Calculated properties

compound; symmetry; system; method; remark; result; experiment
Cs3TaSe4; I-42m; at 1.5 GPa; optB88-vdW; -; effective mass of electrons 0.73 m₀; -
TiSn2S4Se2; P-3m1; -; B3PW91; -; theoretical E_gap 1.5 eV; -
Na2OsCl6; R-3; -1.5% biaxial strain in the (0001) plane; r²SCAN+rVV10; doubtful; cell parameter a 6.572 Å; -
ordered GeSe0.5Te0.5; -; sheet, uniaxial strain of +3% parallel to the shortest primitive vector, no Poisson relaxation; HSE12s; doubtful; valence band maximum below the vacuum level 4.7 eV; -
HfIr5Al4; P4/mmm; +0.75% [001] uniaxial strain; PBEsol; -; "density of states within about 0.2 eV of the Fermi energy 0.220 states/eV per atom; E_strain 0.582 meV per atom; applied uniaxial stress (σ > 0 for tension) 1.944 GPa"; -
2H-TaSe2; P63/mmc; -3% uniaxial strain along [11-20]; rVV10; -; average volume per atom 23 A^3/atom; unstrained TaSe2 (P63/mmc): volume 21.58 Å³/atom (diffraction)
Ta2WMo6; C2/m; -; GAM; -; density of states within about 0.2 eV of the Fermi energy 0.446 states/eV per atom; -
C15 NpRu2; -; -; HSE06; doubtful; "density of states within about 0.2 eV of the Fermi energy 0.503 states/eV per atom; spin polarization around the Fermi energy 43.85 %; largest local spin magnetic moment μ_spin 3.880 Bohr magnetons"; -